Simulation summary

1. orthorhombic Bi2TiInO6 [No. 38]: PBEsol atomic volume 14.3 Å3/atom
2. tetragonal ZnO [No. 136], ε_[001] = +1%, uniaxial: SevenNet-l3i5 (machine-learned potential) strain energy per atom 0.443 meV/atom, axial stress under uniaxial loading (tensile positive) 1.099 GPa
3. rhombohedral Li16TaNbP8O [No. 146], biaxially strained by +1% in the (0001) plane: PET-OMat-S (machine-learned potential) atomic volume 16.3 Å3/atom
4. monoclinic GaAl3N4 [No. 6]: r2SCAN calculated direct band gap 4.146 eV [measured: Al0.75Ga0.25N (alloy, wurtzite, P63mc): band gap = 5.25 eV (film, 300 K, deep-UV photoluminescence)]
5. orthorhombic TaSiCSn [No. 25], ε_[001] = -0.5%, uniaxial: PBEsol (remark: doubtful) average band velocity magnitude at E_F 3.081 10⁵ m/s
6. Zn4SSe2Te [Pmm2], -1% uniaxial strain along [100]: HSE03 calculated energy band gap 1.92 eV
7. HfRu2TiO8 [P4mm]: PBEsol enthalpy of formation -2.08 eV atom⁻¹
8. As2SeS2, isolated sheet: r2SCAN CBM depth below vacuum 3.69 eV
9. rhombohedral ZrRuN2 [No. 166], ε_[11-20] = -3%, uniaxial: GW (G₀W₀@PBEsol) calculated energy band gap 0.66 eV
10. 3R-MoSe2, biaxially strained by -1.5% in the (0001) plane: rev-vdW-DF2 lowest zone-center optical phonon frequency (negative if imaginary) 164.4 cm-1
11. β-LiAl [No. 227]: AM05 elastic stiffness c44 61.27 GPa, ν_VRH 0.209, longitudinal acoustic velocity (polycrystalline average) 7.727 km s⁻¹, S-wave velocity of the polycrystalline material 4.685 km s⁻¹, Debye temperature (elastic) 613.8 K
12. orthorhombic TiNbSiGe [No. 25]: r2SCAN DOS within ~0.2 eV of E_F 0.486 states/eV per atom
13. rhombohedral MgZnSn2O6 [No. 146], biaxially strained by +2.4% in the (0001) plane: PBEsol relative change in the (0001) interplanar spacing -1.903 %
14. Sn4GeS3Te2 [Cm], +3% uniaxial strain along [010]: PBEsol calculated energy band gap 0.00 eV
15. rhombohedral B5N4P [No. 160], biaxially strained by -4.5% in the (0001) plane: GFN1-xTB (tight binding) DOS within ~0.2 eV of E_F 0.218 states/eV per atom, strain energy per atom 70.07 meV/atom, mean in-plane stress σ_∥ (positive = tensile) -31.05 GPa
16. orthorhombic Ag2CuSn [No. 25], biaxially strained by +0.8% in the (001) plane: PBEsol (remark: doubtful) strain energy per atom 0.651 meV/atom